Computed values

Formula	Symmetry	System	experiment	Theory	Remark	Result
CrZn3P4	P1	-	-	r2SCAN+rVV10	-	volume per atom 16 Å³ per atom
ZrOS (zirconium oxysulfide)	Pnma, no. 62	-	ZrOS (P213): volume 15.40 Å³/atom (diffraction)	r2SCAN	-	volume per atom 15 Å³ per atom
Mn₂Ir	Cmcm, no. 63	(131)-oriented surface	-	r2SCAN	-	workfunction 4.7 eV
FeTe₂ (iron ditelluride)	Pa3̄, no. 205	-	-	r2SCAN	-	bulk elastic modulus 36 GPa
Ga₃Br₅	R3, no. 146	-	-	r2SCAN+rVV10	-	net magnetic moment μ 0.0 μ_B/atom
Cs4Mn3(AsF6)F9	Cmcm	-	-	r2SCAN+U	-	heat of formation -2.8 eV/atom
La₅YGe₄	R3̄, no. 148	-	-	r2SCAN	the magnetic order is undecided	net magnetic moment μ 0.1 μ_B/atom
TiNb2O5	P1	-	-	r2SCAN+U	-	density ρ 5.47 g cm⁻³; formation energy with respect to competing phases 35 meV atom⁻¹
MgBe2P2	P-4m2	-	-	r2SCAN	-	net magnetic moment μ 0.0 μ_B/atom
CsBi	P2₁2₁2₁, no. 19	(101)-oriented surface	-	r2SCAN+rVV10	-	IP 2.2 eV
ZnSnWSe₅	P1, no. 1	-	-	r2SCAN+rVV10	-	heat of formation -0.6 eV/atom
RhPt₃Zn₄	P4/mmm, no. 123	-	-	r2SCAN	-	mass fraction released as Zn in the first step 6.9 %
YSi2N3	P-31m	-	-	r2SCAN	-	heat of formation -1.3 eV/atom
Ti₂Ni₃As₄	P2₁/m, no. 11	-	-	r2SCAN+rVV10	-	volume per atom 15 Å³ per atom
CrHfNSe₂	P1̄, no. 2	-	-	r2SCAN+rVV10	-	theoretical smallest valence-to-conduction band separation at the same k-point 0.61 eV
Ge₃N₄ (germanium(IV) nitride)	P4̄3m, no. 215	-	-	r2SCAN	-	theoretical smallest valence-to-conduction band separation at the same k-point 2.21 eV
TlCd₅O(OH)₆F₅	P1, no. 1	-	-	HSE06	-	theoretical smallest valence-to-conduction band separation at the same k-point 3.06 eV; theoretical Eg^SOC 2.85 eV
HfO(NO₃)₂ (hafnium dinitrate oxide)	P1̄, no. 2	-	-	r2SCAN+rVV10	-	density ρ 4.04 g cm⁻³; formation energy with respect to competing phases 31 meV atom⁻¹; E_coh 4.92 eV/atom
BaPtI₄	I4/mcm, no. 140	start: HSE06	-	G₀W₀@HSE06	-	minimum direct G0W0 band gap (HSE06 starting point) 2.92 eV; G0W0 offset of the lowest direct gap above the band gap (HSE06 starting point) 0.05 eV
Fe₆SiB	P2₁/m, no. 11	(110)-oriented surface	-	r2SCAN	-	workfunction 4.7 eV
B₅C₃₆N₅	P1, no. 1	element: N	-	r2SCAN	-	average N 1s screening shift 1.65 eV
RbSrSb	P4/nmm, no. 129	-	-	r2SCAN+rVV10	-	heat of formation -1.0 eV/atom
SrRu2S5	Pca21	-	-	r2SCAN	-	theoretical energy gap 0.8 eV
strontianite (SrCO3)	Pnma	(211) surface	-	r2SCAN	-	surface energy per unit area 0.6 J/m²